In experiments on unstrained ZrVP (Pnma), the volume is 15.39 Å³/atom (diffraction). ZrVP (space group Pnma) (-1% isotropic strain within the (100) plane) was studied in r2SCAN, where its volume equals 15.1 Å³ per atom. In the lab, unstrained NbP (I41md) shows a band gap of 0 eV (a metal, no gap). Within HSEsol, NbP (space group I41md) (-3% isotropic strain within the (001) plane) is found to have a calculated band gap of 0.00 eV. Li3Au (space group Fm-3m) was studied in PBE+D3(BJ) (remark: without LO-TO splitting), where its top optical phonon equals 402 cm⁻¹. L12 CoPd3 was studied in PBE (remark: doubtful), where its density of states within about 0.2 eV of the Fermi level equals 1.616 states/eV per atom and its mean Fermi velocity equals 2.180 10⁵ m/s. Within PW91, ordered Ge0.5Si0.5O2 (space group Cmmm) (under 6 GPa) is found to have a hole mass (harmonic mean over directions) of 1.296 m_e. Within PBEsol, TaW (space group Cmmm) (-3% [010] uniaxial strain) (remark: without LO-TO splitting) is found to have a top optical phonon of 199 cm⁻¹. Within AM05, ordered Hf0.5Zr0.5O2 (space group P-4m2) is found to have a calculated band gap of 4.22 eV. Mn3Fe3Pb2 (space group P-6m2) was studied in PET-OMat-S (machine-learned potential), where its volume equals 15.8 Å³ per atom. CaMnPb2 (space group I-4m2) (+1% biaxial strain in the (001) plane) was studied in SevenNet-l3i5 (machine-learned potential), where its volume equals 26.9 Å³ per atom. 4H-SiC (initialized in form 2 of P63mc) was studied in PBEsol, where its energy relative to the P3m1 structure equals -0.30 meV/atom. Within PET-OMat-S (machine-learned potential), ordered Ge0.625Si0.375 (space group P3m1) (+3% isotropic strain within the (0001) plane) is found to have an energy relative to the unstrained cell of 20.05 meV/atom and a mean in-plane stress, positive in tension of 4.477 GPa. Within PBE+U, CdFeZnF6 (space group Cc) is found to have a lattice constant a of 5.447 Å, a lattice constant b of 9.344 Å, a lattice constant c of 9.644 Å and a β of the conventional cell of 90.10 °. LuAlP2 (space group P3m1) (cell parameters taken from ScAlP2) was studied in PET-OMAD-S (machine-learned potential) (remark: without LO-TO splitting), where its top optical phonon equals 428 cm⁻¹. A nanosheet of ordered SbOCl0.5Br0.5 (+4.8% in-plane uniaxial strain perpendicular to the shortest lattice vector) was studied in PBEsol, where its ionization potential equals 6.60 eV. CdSn5O6 (space group P4mm) was studied in HSE06@PBE, where its calculated band gap equals 0.68 eV. Measurements on HfO2 (phase not stated) find a smallest direct gap of 5.9 eV. Within PBE, tetragonal HfO2 is found to have a calculated smallest direct gap of 4.842 eV. Within PET-OMAD-S (machine-learned potential), HfCoNi2Si4 (space group Pm) is found to have a volume of 12.9 Å³ per atom. InBAs2 (space group P-4m2) was studied in PBE, where its volume equals 20.9 Å³ per atom. Ta2VCN2 (space group Pm) was studied in r2SCAN, where its energy of formation equals -0.91 eV per atom. Within PBE+U, TiVO4 (space group Pmn21) ([001], [100] shear strain component = +6.75%) is found to have a calculated band gap of 1.88 eV. LaFe3Sn2 (space group P6/mmm) (+1.6% isotropic strain within the (0001) plane) was studied in MACE-MPA-0 (machine-learned potential), where its volume equals 19.6 Å³ per atom. ZrCd2 (space group P63/mmc) was studied in optB88-vdW (remark: doubtful), where its density of states within about 0.4 eV of the Fermi level equals 1.101 states/eV per atom. Fe4PtNi3 (space group Cmmm) was studied in MACE-MPA-0 (machine-learned potential), where its volume equals 12.1 Å³ per atom. LuRuB (space group P-62m) (-2% isotropic strain within the (0001) plane) was studied in PBEsol, where its strain normal to the (0001) plane equals 2.230 %.